formula; symmetry; system; method; remark; result; experiment
Ag2Lu; I4/mmm; -; PBEsol; -; "near-Fermi-level density of states (DOS, window half-width ≈ 0.2 eV) 0.362 states/eV per atom; Fermi-surface average of v_F 6.411 10⁵ m/s; Hill-averaged shear modulus G_H 38.13 GPa; Hill Young's modulus E_H 101.0 GPa; elastic stiffness coefficient c11 115.8 GPa; elastic stiffness coefficient c12 91.05 GPa"; -
hcp Mg; -; -; r2SCAN; -; "near-Fermi-level density of states (DOS, window half-width ≈ 0.2 eV) 0.388 states/eV per atom; Hill-averaged shear modulus G_H 22.95 GPa; Hill Young's modulus E_H 57.72 GPa; elastic stiffness coefficient c11 70.52 GPa; elastic stiffness coefficient c12 27.20 GPa; elastic stiffness coefficient c13 21.26 GPa"; shear modulus = 16.2 GPa, Young's modulus = 45 GPa (hexagonal), C11 = 60 GPa (hcp, single crystal), C12 = 24.9 GPa (single crystal), C13 = 21.7 GPa
δ′-LiAl3; Pm-3m; -; revPBE; -; "near-Fermi-level density of states (DOS, window half-width ≈ 0.2 eV) 0.322 states/eV per atom; Fermi-surface average of v_F 11.54 10⁵ m/s"; -
PdTe2; P-3m1; at 1 GPa; PBEsol; -; "near-Fermi-level density of states (DOS, window half-width ≈ 0.2 eV) 0.479 states/eV per atom; Fermi-surface average of v_F 6.786 10⁵ m/s; polarization-averaged intraband plasma energy 5.854 eV; ω_p (basal plane) 6.011 eV; ħω_p,c 5.524 eV; (ρλ)_avg over directions 12.31 10⁻¹⁶ Ω m²"; PdTe2 (P-3m1) at ambient pressure: plasma energy = 4.5 eV (in the basal plane, 10 K, infrared reflectivity)
β1-Ni3Si; -; -2.4% [110] uniaxial strain; r2SCAN; doubtful; near-Fermi-level density of states (DOS, window half-width ≈ 0.2 eV) 0.453 states/eV per atom; -
B2 AlCo; Pm-3m; -; PBEsol; -; "near-Fermi-level density of states (DOS, window half-width ≈ 0.2 eV) 0.420 states/eV per atom; Fermi-surface average of v_F 3.211 10⁵ m/s; polarization-averaged intraband plasma energy 4.021 eV; (ρλ)_avg over directions 17.16 10⁻¹⁶ Ω m²"; -
NaTl-type GaLi; -; -; PBEsol; doubtful; "near-Fermi-level density of states (DOS, window half-width ≈ 0.2 eV) 0.127 states/eV per atom; polarization-averaged intraband plasma energy 2.907 eV"; -
BN; P-6m2; -; GFN1-xTB (tight binding); -; "near-Fermi-level density of states (DOS, window half-width ≈ 0.2 eV) 0.333 states/eV per atom; Fermi-surface average of v_F 4.935 10⁵ m/s; energy relative to zinc blende 2488 meV atom⁻¹"; -
β-Sn; I41/amd; +0.8% biaxial strain in the (001) plane; PBEsol; -; "near-Fermi-level density of states (DOS, window half-width ≈ 0.2 eV) 0.474 states/eV per atom; Fermi-surface average of v_F 12.96 10⁵ m/s; polarization-averaged intraband plasma energy 9.148 eV; ω_p (basal plane) 9.415 eV; ħω_p,c 8.591 eV; (ρλ)_avg over directions 8.207 10⁻¹⁶ Ω m²"; -
Ti2ZrVN2; Amm2; -; PBE; -; near-Fermi-level density of states (DOS, window half-width ≈ 0.2 eV) 0.557 states/eV per atom; -
half-Heusler AgMgAs; -; -; PBEsol; -; "near-Fermi-level density of states (DOS, window half-width ≈ 0.2 eV) 0.109 states/eV per atom; Hill-averaged shear modulus G_H 12.99 GPa; Hill Young's modulus E_H 36.85 GPa; elastic stiffness coefficient c11 79.20 GPa; elastic stiffness coefficient c12 73.32 GPa; elastic stiffness coefficient c44 30.64 GPa"; -
β1-AlCu3; -; +0.8% (001) biaxial strain; PBEsol; -; "near-Fermi-level density of states (DOS, window half-width ≈ 0.2 eV) 0.265 states/eV per atom; Fermi-surface average of v_F 11.81 10⁵ m/s; polarization-averaged intraband plasma energy 9.129 eV; ω_p (basal plane) 9.137 eV; ħω_p,c 9.113 eV; (ρλ)_avg over directions 7.090 10⁻¹⁶ Ω m²"; -
Heusler AlCu2Ti; -; -; PBEsol; -; "near-Fermi-level density of states (DOS, window half-width ≈ 0.2 eV) 0.431 states/eV per atom; Fermi-surface average of v_F 4.873 10⁵ m/s; Hill-averaged shear modulus G_H 64.21 GPa; Hill Young's modulus E_H 168.3 GPa; elastic stiffness coefficient c11 186.5 GPa; elastic stiffness coefficient c12 129.3 GPa"; -
CuIrMoW; Pmm2; -; PBE; -; "near-Fermi-level density of states (DOS, window half-width ≈ 0.2 eV) 0.681 states/eV per atom; Fermi-surface average of v_F 4.040 10⁵ m/s"; -
B1 HfC; -; pressurized to 4 GPa; PBEsol; -; "near-Fermi-level density of states (DOS, window half-width ≈ 0.2 eV) 0.144 states/eV per atom; Hill-averaged shear modulus G_H 201.7 GPa; Hill Young's modulus E_H 484.9 GPa; elastic stiffness coefficient c11 592.1 GPa; elastic stiffness coefficient c12 111.0 GPa; elastic stiffness coefficient c44 179.2 GPa"; "HfC (B1 NaCl, Fm-3m) at ambient pressure: C11 = 500 GPa (298 K), C12 = 114 GPa (298 K); HfC (Fm-3m) at ambient pressure: shear modulus = 195 GPa (room-temperature experiment of Brown et al. 1966), C44 = 180 GPa; HfC (rocksalt, Fm-3m) at ambient pressure: Young's modulus = 420 GPa (298 K)"
fcc Pd; -; -3% (001) biaxial strain, out-of-plane dimension fixed; r2SCAN; -; "near-Fermi-level density of states (DOS, window half-width ≈ 0.2 eV) 1.899 states/eV per atom; Fermi-surface average of v_F 3.150 10⁵ m/s; polarization-averaged intraband plasma energy 7.820 eV; ω_p (basal plane) 7.832 eV; ħω_p,c 7.797 eV; (ρλ)_avg over directions 4.059 10⁻¹⁶ Ω m²"; unstrained Pd (Fm-3m): plasma energy = 5.46 eV (Drude fit by eye to infrared optical constants), plasma energy = 5.5 eV
ordered IrGe0.5Si0.5; Fm-3m; -; LDA; -; "near-Fermi-level density of states (DOS, window half-width ≈ 0.2 eV) 1.146 states/eV per atom; Fermi-surface average of v_F 3.220 10⁵ m/s; highest spin moment of any atom 0.001 μ_B"; -
C15 Zn2Zr; Fd-3m; -2% [001] uniaxial strain; r2SCAN; -; "near-Fermi-level density of states (DOS, window half-width ≈ 0.2 eV) 1.193 states/eV per atom; elastic strain energy 3.171 meV atom⁻¹; uniaxial normal stress (compression negative) -3.075 GPa"; -
K2CuBr4; P4/mmm; -; LDA; doubtful; near-Fermi-level density of states (DOS, window half-width ≈ 0.2 eV) 0.365 states/eV per atom; -
blue gold (In2Au); -; -0.5% [001] uniaxial strain; PBE; -; "near-Fermi-level density of states (DOS, window half-width ≈ 0.2 eV) 0.351 states/eV per atom; Fermi-surface average of v_F 11.63 10⁵ m/s; elastic strain energy 0.074 meV atom⁻¹; uniaxial normal stress (compression negative) -0.185 GPa"; -
SnAgMgLi; F-43m; -; LDA (VWN); -; "near-Fermi-level density of states (DOS, window half-width ≈ 0.2 eV) 0.187 states/eV per atom; Fermi-surface average of v_F 8.935 10⁵ m/s"; -
ZnNaSb; P4/nmm; -; PBEsol; -; "near-Fermi-level density of states (DOS, window half-width ≈ 0.2 eV) 0.106 states/eV per atom; polarization-averaged intraband plasma energy 1.761 eV; ω_p (basal plane) 2.125 eV; ħω_p,c 0.524 eV; (ρλ)_avg over directions 85.20 10⁻¹⁶ Ω m²; bulk resistivity × MFP, basal plane 61.16 10⁻¹⁶ Ω m²"; -
B2 YCu; -; -; PBE; -; "near-Fermi-level density of states (DOS, window half-width ≈ 0.2 eV) 0.602 states/eV per atom; Fermi-surface average of v_F 5.696 10⁵ m/s"; -
VP2; P6/mmm; -; PW91; -; "near-Fermi-level density of states (DOS, window half-width ≈ 0.2 eV) 0.849 states/eV per atom; Fermi-surface average of v_F 4.940 10⁵ m/s"; -
rock-salt NbC; -; pressurized to 2.5 GPa; r2SCAN; -; "near-Fermi-level density of states (DOS, window half-width ≈ 0.2 eV) 0.343 states/eV per atom; Fermi-surface average of v_F 8.650 10⁵ m/s"; -
YMgGe; P63/mmc; -; PBEsol; -; "near-Fermi-level density of states (DOS, window half-width ≈ 0.2 eV) 0.464 states/eV per atom; Hill-averaged shear modulus G_H 46.56 GPa; Hill Young's modulus E_H 114.0 GPa; Poisson's ratio (Hill) 0.225; polycrystalline longitudinal sound velocity 5.171 km s⁻¹; polycrystalline transverse sound velocity 3.082 km s⁻¹"; -
hcp Sr; -; -; r2SCAN; -; "near-Fermi-level density of states (DOS, window half-width ≈ 0.2 eV) 1.266 states/eV per atom; Fermi-surface average of v_F 3.392 10⁵ m/s; polarization-averaged intraband plasma energy 2.876 eV; ω_p (basal plane) 2.562 eV; ħω_p,c 3.419 eV; (ρλ)_avg over directions 28.29 10⁻¹⁶ Ω m²"; -
TiRu; Pm-3m; with the lattice vectors of RuAl; RPBE; -; "near-Fermi-level density of states (DOS, window half-width ≈ 0.2 eV) 0.254 states/eV per atom; Fermi-surface average of v_F 7.513 10⁵ m/s; polarization-averaged intraband plasma energy 5.170 eV; (ρλ)_avg over directions 13.71 10⁻¹⁶ Ω m²"; -
Ag; Fm-3m; pressurized to 10 GPa; SCC-DFTB (tight binding); -; "near-Fermi-level density of states (DOS, window half-width ≈ 0.2 eV) 0.313 states/eV per atom; Fermi-surface average of v_F 12.19 10⁵ m/s"; -
AuCu3-type In3Sc; -; -; r2SCAN; -; "near-Fermi-level density of states (DOS, window half-width ≈ 0.2 eV) 0.465 states/eV per atom; polarization-averaged intraband plasma energy 6.256 eV; (ρλ)_avg over directions 10.69 10⁻¹⁶ Ω m²"; -
MoTiN; I41md; with the lattice vectors of WMoN; r2SCAN; -; "near-Fermi-level density of states (DOS, window half-width ≈ 0.2 eV) 0.662 states/eV per atom; polarization-averaged intraband plasma energy 3.364 eV; ω_p (basal plane) 3.613 eV; ħω_p,c 2.803 eV; (ρλ)_avg over directions 13.33 10⁻¹⁶ Ω m²; bulk resistivity × MFP, basal plane 12.41 10⁻¹⁶ Ω m²"; -
Cu5Ca; P6/mmm; -; LDA; -; near-Fermi-level density of states (DOS, window half-width ≈ 0.2 eV) 0.433 states/eV per atom; -